formula	space group	system	experiment	theory	remark	result
Heusler MnCo2Ge	-	-	formation enthalpy -127 kJ/mol (give or take 0.031, at 298 K, by direct synthesis calorimetry)	r2SCAN0	-	ΔHf -0.19 eV per atom
YBCO (Ba2YCu3O7)	-	-	-	rev-vdW-DF2	the same as without the splitting, since it is a metal in rev-vdW-DF2	highest vibrational frequency at Γ including longitudinal-transverse optical splitting 574 cm^-1
wurtzite cadmium sulfide	P6_3mc, #186	-	electronic permittivity 5.2	r2SCAN0	-	high-frequency relative permittivity 4.86
hexagonal AgYbGe	P-62m, #189	-	-	vdW-DF3-opt2	-	magnetic moment per atom 0.00 Bohr magnetons per atom
barite-type barium chromate	-	-	-	r2SCAN+D3	-	C33 110 GPa; C44 2.8 GPa; C66 20.4 GPa
CsCl-type TlBr	Pm-3m	on the r2SCAN+rVV10 structure	smallest direct gap 3.02 eV (CsCl structure, 4.2 K, X6+ to X6-)	PBE0	-	calculated minimum vertical gap between the valence and conduction bands 3.09 eV
orthorhombic potassium triniobate	Cmcm, #63	-	a = 3.799, b = 21.16, c = 8.903 Å (diffraction, on the paper's own axes)	r2SCAN+rVV10	-	a-axis length 3.792 angstrom; b lattice parameter 21.175 angstrom; c lattice constant 8.901 angstrom
GdB6	Pm-3m	-	a = 4.12 Å (D2_1 (CaB6 type))	r2SCANh	-	a-axis length 4.095 angstrom
hexagonal AgGdGe	P-62m, #189	-	-	r²SCAN	-	longitudinal velocity of sound 4.22 km s⁻¹; transverse elastic wave velocity 2.44 km s⁻¹; TD 291 K
CuAu-type IrNb	-	-	Young's modulus 268 GPa (L1_0)	BEEF-vdW	-	isotropic shear modulus 105 GPa; Young's modulus of a randomly oriented polycrystal 276 GPa; Poisson's ratio (polycrystalline average) 0.317; C11 425 GPa; C12 130 GPa; C13 183 GPa
orthorhombic lead chloride	-	geometry: r2SCAN-rVV10	band gap 4.88 eV (orthorhombic, 298 K)	HSE06	-	calculated minimum vertical gap between the valence and conduction bands 4.97 eV
tetragonal Nd10OSe14	I4_1/acd, #142	-	-	RPBE	-	ΔHf -1.90 eV per atom
chalcopyrite zinc germanium arsenide	-	-	transverse speed of sound 2.73 km/s, Debye temperature 263 K (from elastic constants)	PBE	-	longitudinal velocity of sound 4.63 km s⁻¹; transverse elastic wave velocity 2.70 km s⁻¹; TD 309 K
Tl-2212 (Tl-2212)	-	-	volume 14.52 Å³/atom (diffraction)	r2SCAN+U	-	cell volume per atom 14.9 Å3/atom
skutterudite Os4CeP12	-	-	-	B3LYP	-	site-resolved spin magnetic moment of Ce 0.91 Bohr magnetons
hexagonal tungsten carbide	-	-	bulk modulus 397 GPa (powder, synchrotron XRD in a diamond anvil cell)	r2SCAN+rVV10	-	bulk modulus K 411 GPa